First-principles data

As measured, unstrained HgCl2 (Pnma) has a band gap of 4.4 eV. At the HSE06+D3 level, HgCl2 in Pnma (+1.5% biaxial strain in the (100) plane) shows a calculated smallest direct gap of 4.406 eV, an energy relative to the unstrained cell of 0.584 meV/atom and a mean in-plane stress, positive in tension of 0.247 GPa.
Experiment gives unstrained BeO (wurtzite, P63mc) a band gap of 10.6 eV. According to r2SCAN, BeO in P42/mnm (-1% uniaxial strain along [100]) has a calculated smallest direct gap of 8.130 eV.
At the r2SCAN level, monoclinic HfMgO7Si2 in C2 shows a calculated smallest direct gap of 5.584 eV.
At the evGW@r2SCAN level, trigonal AsS (arsenic(II) sulfide) in P-3m1 (remark: doubtful) shows a calculated smallest direct gap of 0.450 eV.
When UO3 (P21) is measured, the band gap is 2.17 eV (experimental value quoted from Idriss). According to DD-r2SCANH, α-uranic oxide in P-3m1 has a calculated smallest direct gap of 3.270 eV.
According to HSE06, trigonal In2O5Sn2 in P-3m1 has a calculated smallest direct gap of 0.933 eV.
According to HSE06+D3, trigonal BiSc5Se6Te3 in P3m1 has a calculated smallest direct gap of 1.921 eV.
At the PBEsol level, trigonal Cd3SSe2 in P3m1 shows a calculated smallest direct gap of 0.587 eV.
According to RS-DDH, trigonal I7Nb3Te in P3m1 has a calculated smallest direct gap of 1.058 eV.
At the r2SCANh level, tetragonal LiLuO2 in I41/amd (+0.75% biaxial strain in the (110) plane) shows a calculated smallest direct gap of 5.465 eV.
At the PBEsol level, rhombohedral AsNa3Se3 in R3c shows a calculated smallest direct gap of 1.893 eV.
According to GW (G₀W₀@HSE06), rhombohedral Ba2BiO6Sb in R-3 (+1% biaxial strain in the (0001) plane, other dimensions held) has a calculated smallest direct gap of 4.458 eV and a median energy of the optical transitions of 9.033 eV.
According to GW (G₀W₀@PBE), orthorhombic ordered Si0.5Ge0.5O2 in Cmmm has a calculated smallest direct gap of 5.700 eV.
At the HSE06 level, monoclinic AsCaFMgO4 in C2/c shows a calculated smallest direct gap of 6.232 eV and a hole mass (harmonic mean over directions) of 4.771 m_e.
At the RS-DDH level, monoclinic C6H7N3O3 in P21/c shows a calculated smallest direct gap of 5.800 eV.
When unstrained GeO2 (hexagonal, quartz type, P3121) is measured, the band gap is 6.6 eV. At the DD-r2SCANH level, quartz-type germanium(IV) oxide (-3% uniaxial strain along [0001], other dimensions held) shows a calculated smallest direct gap of 7.548 eV.
In the lab, Mg2Si (Fm-3m) shows a smallest direct gap of 2.17 eV. At the GW (G₀W₀@PBEsol) level, Mg2Si in Fm-3m shows a calculated smallest direct gap of 2.402 eV.
At the DD-r2SCANH level, cubic ordered Zr0.75Ti0.25O2 in P-43m (+2.4% biaxial strain in the (001) plane) shows a calculated smallest direct gap of 5.459 eV.
According to HSEsol+SOC, monoclinic Ba2Si3O8 (dibarium trisilicate) in P21 (+0.75% biaxial strain in the (001) plane) has a calculated smallest direct gap of 6.147 eV.
At the HSE06 level, Ba5BiSbO2 in Cm shows a calculated smallest direct gap of 1.574 eV.
At the LDA level, Ge2N2O in Imm2 (-1% biaxial strain in the (100) plane) shows a calculated smallest direct gap of 3.760 eV.
In the lab, unstrained Si (Cmcm) shows a smallest direct gap of 1.51 eV (single crystal, optical absorption). According to r2SCANh, open-framework Si (Si24) in Cmcm (+1.6% uniaxial strain along [001], other dimensions held) has a calculated smallest direct gap of 1.258 eV.
According to HSE06, Ba2Sc2O5 in Pbam has a calculated smallest direct gap of 4.368 eV and a median energy of the optical transitions of 10.12 eV.
At the SCAN level, orthorhombic O4Rb3Sb in Imm2 shows a calculated smallest direct gap of 2.962 eV.